DFT results

Task: estimate the HSE result for Li2O (Fm-3m, cubic) (temperature: 300, grain: 20).
Answer: lattice thermal conductivity along c at 300 K by the Boltzmann equation in HSE06 20.81 W/(m K)

Q: What does r²SCAN give for Ga3Ru4Nb (Im-3m, cubic)?
A: The bulk modulus is 237 GPa.

Q: What does GGA-PBEsol give for YBO3 (R-3c, rhombohedral)?
A: The density is 4.18 g/cm³ and the energy above competing phases is 67 meV/atom.

Q: What does Boltzmann transport at a constant relaxation time (r2SCAN's bands fitted to HSE06's, without spin-orbit coupling) give for Bi3SbS6 (R-3m, rhombohedral) (temperature: 900, bands: hse06, doping: 19)?
A: The Seebeck coefficient with 10¹⁹ holes per cm³ at 900 K from the bands alone is 496 μV/K, the conductivity mass with 10¹⁹ holes per cm³ at 900 K is 2.53 mₑ, the complexity factor with 10¹⁹ holes per cm³ at 900 K is 0.5, the peak power factor with holes at 900 K for 10 fs is 14.7 μW/(cm K²), the peak power factor with holes at 900 K for 10 fs along the best axis is 18.8 μW/(cm K²) and the ratio of the best axis's peak power factor with holes at 900 K to the worst axis's at that doping is 2.8.

Q: What does HSE give for Mg4Ag3AuSb4 (I-4c2)?
A: The calculated least direct gap is 0.31 eV.

Task: estimate the HSE result for Sn5TiO12 (Pc, monoclinic).
Answer: calculated band gap 3.07 eV

Task: estimate the r2SCAN+rVV10 result for a HgCu3Li8Ge4(321) slab (P-43m, cubic).
Answer: surface energy 1.13 J/m²

Task: estimate the r²SCAN result for Ti2Ir4BeZn (R-3m).
Answer: formation energy -0.84 eV per atom

Task: estimate the r2SCAN+rVV10 result for ordered Mg0.2Cd0.8Te (I-4m2, tetragonal).
Answer: lattice thermal conductivity in its best direction at 300 K by the Boltzmann equation in r2SCAN 3.77 W/(m K)

Q: What does Boltzmann equation in r2SCAN+U give for AuFeO2 (R-3m, rhombohedral) (temperature: 300, grain: 50) (remark: without scattering by spins)?
A: The mean lattice thermal conductivity at 300 K by the Boltzmann equation in r2SCAN+U is 21.71 W/(m K), the lattice thermal conductivity in its worst direction at 300 K by the Boltzmann equation in r2SCAN+U is 16.75 W/(m K), the ratio of the best direction's lattice thermal conductivity to the worst's at 300 K by the Boltzmann equation in r2SCAN+U is 1.89 and the mean lattice thermal conductivity in r2SCAN+U at 300 K in grains of 50 nm is 9.1 W/(m K).

Q: What does r2SCAN+U give for AlCuO2 (I-4m2, tetragonal)?
A: The net magnetic moment is 0.00 μB per atom.

Task: estimate the r²SCAN result for BAsO3 (Cc, monoclinic).
Answer: energy above competing phases 27 meV/atom

Task: estimate the r²SCAN result for β-cristobalite-type GeO2 (I-42d, tetragonal) (temperature: 300, grain: 20).
Answer: lattice thermal conductivity in its best direction at 300 K by the Boltzmann equation in r2SCAN 11.91 W/(m K), mean lattice thermal conductivity with one isotope of each element at 300 K by the Boltzmann equation in r2SCAN 10.72 W/(m K), share of the heat-carrying phonons' scattering that is by four-phonon collisions at 300 K by the Boltzmann equation in r2SCAN 40.3 %, free path beyond which half of the heat is carried at 300 K by the Boltzmann equation in r2SCAN 24.1 nm, lattice thermal conductivity along a at 300 K by the Boltzmann equation in r2SCAN 11.91 W/(m K) and lattice thermal conductivity along b at 300 K by the Boltzmann equation in r2SCAN 11.91 W/(m K)
When GeO2 (P42/mnm) is measured, the thermal conductivity is 52.9 W/(m K) (film, 1100 nm, along c, 300 K, time-domain thermoreflectance).

Task: estimate the r²SCAN result for a BeTaB(10-13) slab (P6_3/mmc, hexagonal).
Answer: surface energy 3.67 J/m²

Q: What does r²SCAN give for Al7BN8 (P3m1, trigonal)?
A: The largest coupling of a longitudinal thickness vibration is 6.6 %, the largest longitudinal piezoelectric strain coefficient is 4.8 pC/N, the largest longitudinal piezoelectric stress coefficient is 1.54 C/m², the largest transverse coefficient e31,f of a clamped film is 0.95 C/m², the largest longitudinal piezoelectric voltage coefficient is 52.5 mV m/N and the largest harvesting figure e31,f²/ε is 10.3 GPa.

Task: estimate the r2SCAN+rVV10 result for AgZn2InTe4 (I-42m) (temperature: 300).
Answer: lattice thermal conductivity in its best direction at 300 K by the Boltzmann equation in r2SCAN 3.85 W/(m K), mean lattice thermal conductivity with one isotope of each element at 300 K by the Boltzmann equation in r2SCAN 3.70 W/(m K), share of the heat-carrying phonons' scattering that is by four-phonon collisions at 300 K by the Boltzmann equation in r2SCAN 22.9 %, free path beyond which half of the heat is carried at 300 K by the Boltzmann equation in r2SCAN 99.7 nm, lattice thermal conductivity along a at 300 K by the Boltzmann equation in r2SCAN 3.85 W/(m K) and lattice thermal conductivity along b at 300 K by the Boltzmann equation in r2SCAN 3.85 W/(m K)